DFT results

When the (211) surface plane of rock-salt MnTe in Fm-3m is calculated with r²SCAN (remark: perhaps lowered by a distortion), the surface energy σ is 0.4 J m⁻².

When KNbS2 in P63/mmc is calculated with r²SCAN, the shear modulus of elasticity is 49 GPa and the elastic modulus (E) is 122 GPa.

When the (212) surface plane of orthorhombic CoGaGe (cobalt gallium germanide) in Pnma (spin-paired calculation) is calculated with r²SCAN, the work function Φ is 4.6 eV.

We ran r²SCAN on Ho3Fe2Ge4 in C2/m (remark: 4f moments left out) and found that its magnetic moment per atom is 0.0 μ_B/atom.

When orthorhombic Ag3PTe4 in Pmn21 is calculated with G0W0 with the Wannier-Mott model (from r2SCAN) (remark: with the binding by the Wannier-Mott model), the theoretical G0W0+BSE optical gap is 0.52 eV and the lowest G₀W₀-BSE excitation energy at Q = 0 is 0.52 eV.

When cubic La3PdIn intermetallic in Pm-3m is calculated with derived from r2SCAN and from the RPA on formation and cohesion (on r2SCAN's orbitals), the absolute difference between the RPA and DFT formation energies is 0.206 eV atom⁻¹.

We ran r2SCAN+U on warwickite-type MgFeO4B and found that its shear modulus of elasticity is 76 GPa and its elastic modulus (E) is 196 GPa.

We ran r²SCAN on the (01-13) surface plane of trigonal FeCo4Ni4 intermetallic in P-3m1 and found that its work function Φ is 5.0 eV.

When cubic OsGe (osmium germanide) in P213 is calculated with r²SCAN, the formation energy from the elements is 0.1 eV atom⁻¹.

We ran r²SCAN on cubic Li3Bi in Fm-3m and found that its formation energy from the elements is -0.6 eV atom⁻¹. Experimentally, it has a formation enthalpy of -230 kJ/mol (298 K, thermochemical tables).

When orthorhombic Al5Sb3Te3 in Pmm2 is calculated with GW (G₀W₀@HSE06), the theoretical E_gap is 2.0 eV.

When 2H-NbS2 is calculated with r2SCAN+rVV10, the calculated density is 4.45 g/cm3 and the energy above the convex hull of competing phases is -2 meV/atom. When it is measured, the density is 4.41 g/cm³ (hexagonal).

We ran r²SCAN on cubic AcSb (actinium antimonide) in Fm-3m and found that its formation energy from the elements is -1.5 eV atom⁻¹.

When monoclinic InSnF3 (indium tin fluoride) in Cm is calculated with derived from the RPA on formation and cohesion (on r2SCAN's orbitals), the formation energy per fluorine atom in the random phase approximation is -3.42 eV.

We ran r²SCAN on the (20-21) surface plane of hexagonal GaTi3N2 (gallium titanium nitride) in P63/mmc and found that its surface energy σ is 1.8 J m⁻².

When SrCa(O2)2 in P4/mmm is calculated with r²SCAN, the magnetic moment per atom is 0.0 μ_B/atom.

When Ag3MoO3F3 in R3 is calculated with AFQMC on cohesion (against r2SCAN), the AFQMC correction to the cohesive energy is -0.04 eV atom⁻¹.

We ran HSE on pyrite-type RuS2 and found that its theoretical direct band gap is 2.12 eV. Experiment gives it a smallest direct gap of 1.85 eV.

When monoclinic Sc6S5 (scandium sulfide) in C2/m is calculated with r²SCAN, the magnetic moment per atom is 0.0 μ_B/atom.

We ran r2SCAN+D4 on monoclinic H2S5 in C2/c and found that its theoretical direct band gap is 2.84 eV.

We ran r²SCAN on the (105) surface of V4Zn in I4/mmm and found that its work function Φ is 4.5 eV.

When orthorhombic K2FeO4 (potassium iron oxide) in Pnma is calculated with r2SCANh, the formation energy from the elements is -1.5 eV atom⁻¹. When K2FeO4 (Pnma) is measured, the formation enthalpy is -1027 kJ/mol.

When rhombohedral Y2Hf2N3 (yttrium hafnium nitride) in R-3m is calculated with r²SCAN, the formation energy from the elements is -1.7 eV atom⁻¹.

We ran PBEsol+DMFT at 600 K with no U on the anions, paramagnetic on triclinic WCuO4 (double counting: following, bands: pbesol, kelvin: 600) and found that its maximum persistent local moment μ_loc (one Cartesian component, paramagnetic DMFT) is 0.77 Bohr magnetons and its largest single-axis instantaneous local moment from dynamical mean-field theory is 0.91 Bohr magnetons.

When ZrPdSn in F-43m is calculated with r2SCAN+rVV10, the calculated density is 8.26 g/cm3, the energy above the convex hull of competing phases is -143 meV/atom and the cohesive energy of the solid is 5.50 eV atom⁻¹. Measurements on it find a density of 8.32 g/cm³ (AgAsMg type, powder, X-ray density).

When the (101) surface plane of orthorhombic RaBrCl in Pnma is calculated with r2SCAN+rVV10, the surface energy σ is 0.4 J m⁻².

When cubic Sc12Co6Te (scandium cobalt telluride) in Im-3 is calculated with r²SCAN, the calculated density is 4.65 g/cm3, the energy above the convex hull of competing phases is 53 meV/atom, the cohesive energy of the solid is 4.44 eV atom⁻¹ and the electronic density of states at the Fermi level N(EF) is 0.58 per eV per atom.

When triclinic Li5Mn6O12 (lithium manganese oxide) in P1 is calculated with HSE, the mean atomic volume is 10 A^3/atom.

We ran r²SCAN on the (111) surface plane of cubic Ta3Sn intermetallic in Pm-3n and found that its work function Φ is 4.1 eV.

We ran r²SCAN on cubic Ta6Cu8Be15 intermetallic in Fm-3m and found that its calculated density is 9.22 g/cm3, its energy above the convex hull of competing phases is -45 meV/atom, its cohesive energy of the solid is 4.92 eV atom⁻¹ and its electronic density of states at the Fermi level N(EF) is 0.19 per eV per atom.

We ran r²SCAN on rhombohedral BaAl2H8 (barium aluminum hydride) in R-3m and found that its mass loss as H2 in the first decomposition step is 1.52 %.

We ran r2SCAN+rVV10 on monoclinic InAl2Sb3 (indium aluminum antimonide) in Cc and found that its calculated density is 4.80 g/cm3, its energy above the convex hull of competing phases is 1 meV/atom and its cohesive energy of the solid is 3.31 eV atom⁻¹.